Simulation summary

formula, symmetry, theory, volume [Å³ per atom], experiment
Y3GaAl2N6, #156, M06-SX, 14.3, -
InBr, #225, CHGNet 0.3.0 (machine-learned potential), 37.3, InBr (Cmcm): volume 32.67 Å³/atom (diffraction)
Pt3S2Se4, #164, rev-vdW-DF2, 20.2, -
Sr4YSc7O16, #6, DFT (PBEsol), 12.5, -